First-principles data

titanium oxide (Ti2O3) (C2/m, no. 12); HSE06 (remark: doubtful: it relaxed to a cell whose proportions differ from the given one's by over 8%); atomic volume 10.7 Å³ per atom; vs experiment: Ti2O3 (R-3c): volume = 10.44 Å³/atom (diffraction)
hafnium tantalum nitride (Hf2Ta3N4) (P-3m1, no. 164); r2SCAN+SOC; ΔHf -1.35 eV per atom
Li2InAlSeS3 (P1); r2SCAN (remark: doubtful); hole effective mass mh* harmonically averaged over directions 0.775 m₀
cesium oxide (CsO) (Cmce, no. 64), +0.75% uniaxial strain along [010]; LDA; atomic volume 24.0 Å³ per atom; vs experiment: unstrained CsO (Immm): volume = 26.11 Å³/atom (diffraction)
Pt3Ni2Cu (P4/mmm); LDA (remark: doubtful); atomic volume 12.7 Å³ per atom
hafnium silicide (HfSi) (Pnma, no. 62), on the lattice of TiSi; r2SCAN; calculated energy band gap 0.00 eV
gallium selenide (GaSe) (Fm-3m, no. 225); PET-OMat-S (machine-learned potential) (remark: doubtful: it includes the strain energy of another functional's geometry); ΔHf -0.35 eV per atom; vs experiment: GaSe (phase not stated): formation enthalpy = -161.2 kJ/mol, or -0.8354 eV/atom
Cu2CdSiS2Se2 (Fmm2, no. 42); SevenNet-l3i5 (machine-learned potential) (remark: without LO-TO splitting); highest-frequency Γ mode without LO–TO splitting 442 cm^-1